| Crystal | Symmetry | System | Theory | Remark | Result | measured |
|---|---|---|---|---|---|---|
| Cr3Si-type Mo3Si | - | - | BLYP | - | unit cell dimension a 4.973 Å | a = 4.888 Å (A15) |
| Cs2CdGe3Se8 | P212121, No. 19 | geometry optimized at the r²SCAN+rVV10 level | PBE0 | - | calculated energy gap 3.1 eV | band gap = 2.49 eV (orthorhombic) |
| B2 TiOs | - | - | revPBE | - | cell volume per atom 15 Å³/atom | volume = 14.47 Å³/atom (diffraction) |
| alpha-ZnMoO4 | - | - | PBE+D3 | D3 may have made this false; of the electrons alone, at long wavelengths | refractive index n 1.93; optical birefringence 0.0700 | - |
| pyrochlore AgSbO3 | - | - | r2SCAN+D4 | - | ΔH_f -1.2 eV/atom | - |
| K3SbS4 | Cmc21 | - | r2SCAN+rVV10 | the highest of several in any direction | ω_LO(Γ) 388 1/cm | - |
| rhombohedral NdAlO3 | - | - | B3LYP | - | unit cell dimension a 5.377 Å; lattice parameter c 13.004 Å | a = 5.339, c = 12.999 Å (trigonal) |
| K6Yb3P5S20 | C2/c, No. 15 | - | r2SCAN+rVV10 | - | atomisation energy per atom 3.85 eV/atom | - |